{"compound": "Sc3GaN4 (scandium gallium nitride)", "space_group": "I4/mmm, #139", "method": "PET-OMat-S (machine-learned potential)", "mean atomic volume [A^3/atom]": 11.2}
{"compound": "Li8Ge2SO7", "space_group": "Pm", "method": "DFT-PBE", "mean atomic volume [A^3/atom]": 10.9}
{"compound": "half-Heusler NiTiSi", "method": "DFT-PBEsol", "mean atomic volume [A^3/atom]": 14.0, "experimental value": "NiTiSi (Pnma): volume = 13.19 Å³/atom (diffraction)"}
{"compound": "Au2Cu3Al5 intermetallic", "space_group": "C2/m, #12", "method": "EAM (force field)", "remark": "doubtful: it relaxed to a cell whose proportions differ from the given one's by over 8%", "mean atomic volume [A^3/atom]": 16.7}
{"compound": "YLiNCl", "space_group": "R3m, #160", "method": "DFT-PBE", "mean atomic volume [A^3/atom]": 16.7}
{"compound": "InAlGa2Li4O8", "space_group": "C2, #5", "method": "SevenNet-l3i5 (machine-learned potential)", "mean atomic volume [A^3/atom]": 12.0}
{"compound": "Ag2LuB6 (silver lutetium boride)", "space_group": "Cmmm, #65", "method": "DFT-PBEsol", "mean atomic volume [A^3/atom]": 10.3}
{"compound": "L12 FeNi3", "method": "DFT-PBEsol", "mean atomic volume [A^3/atom]": 10.6, "experimental value": "volume = 11.14 Å³/atom (diffraction)"}
{"compound": "Cd4ZnTe5 (cadmium zinc telluride)", "space_group": "R3m, #160", "method": "bond-order (force field)", "mean atomic volume [A^3/atom]": 32.7}
{"compound": "Al2CdS2O2", "space_group": "Imma, #74", "method": "MACE-MPA-0 (machine-learned potential)", "mean atomic volume [A^3/atom]": 14.5}
{"compound": "Zn4Se2STe", "space_group": "Pmm2, #25", "method": "PET-MAD-S 1.6 (machine-learned potential)", "mean atomic volume [A^3/atom]": 23.2}
{"compound": "SnMg4Si3N8", "space_group": "R3m, #160", "method": "DFT-PBE", "mean atomic volume [A^3/atom]": 11.9}